Simulation summary

Within PBE+D3(BJ), a two-dimensional structure of CdCl<sub>2</sub> is found to have a VBM depth below vacuum of 7.96 eV.

Within PET-OMat-S (machine-learned potential), Au<sub>4</sub>C<sub>3</sub> (R-3m) (at a pressure of 7.5 GPa) is found to have a volume of 13.9 Å³/atom.

Within r2SCAN meta-GGA, YLaCl<sub>6</sub> (P-6) (+3% equibiaxial strain in (0001), other strain components zero) is found to have a mean nearest-neighbour distance of 2.881 angstrom, a shortest Cl nearest-neighbour distance of 2.840 angstrom and a first-shell Cl bond distance (max.) of 3.559 angstrom.

Within PET-OMAD-S (machine-learned potential), ZrTiO4 (Cmmm) is found to have a lowest ω<sub>opt</sub>(Γ) (< 0 if imaginary) of -175.6 cm^-1.

Within DFT-LDA, MgLu<sub>2</sub>O<sub>4</sub> (I4/mmm) (at a pressure of 1.5 GPa) (remark: without LO-TO splitting) is found to have a highest Γ-point phonon frequency of 973 cm^-1.

ScTe (P6<sub>3</sub>mc) was studied in DFT (PBEsol), where its volume equals 31.7 Å³/atom. In experiments on ScTe (P63/mmc), the volume is 24.71 Å³/atom (293 K, diffraction).

Within PBE+D3(BJ), TlInTe<sub>5</sub> (C2) (remark: doubtful: the gap is so narrow that the bands may be inverted) is found to have a direction-averaged hole mass m<sub>h</sub> (harmonic mean) of 0.204 m_e.

Sr<sub>2</sub>AlTaO<sub>6</sub> (P4/mmm) was studied in SCAN (remark: doubtful: it includes the strain energy of another functional's geometry), where its formation energy per atom equals -3.37 eV per atom.

Within DFT (PBEsol), HfO<sub>2</sub> (Pbcn) (remark: doubtful: two programs disagree under PBEsol) is found to have a direction-averaged hole mass m<sub>h</sub> (harmonic mean) of 1.963 m_e and a highest Γ-point phonon frequency of the simulation cell of 773.2 cm^-1.

Within PBE+rVV10L, TaFeGe (P-62m) is found to have a calculated bandgap of 0.00 eV.

Al<sub>3</sub>P<sub>2</sub>As (Imm2) was studied in revPBE (remark: doubtful), where its electron effective mass m* equals 0.33 m_e.

Within PET-OMat-S (machine-learned potential), Co<sub>3</sub>Ni<sub>2</sub>Si<sub>10</sub> (Immm) (-1.2% uniaxial strain parallel to [100]) is found to have a strain-induced change in total energy of 0.924 meV/atom and a σ (uniaxial, tension positive) of -1.888 GPa.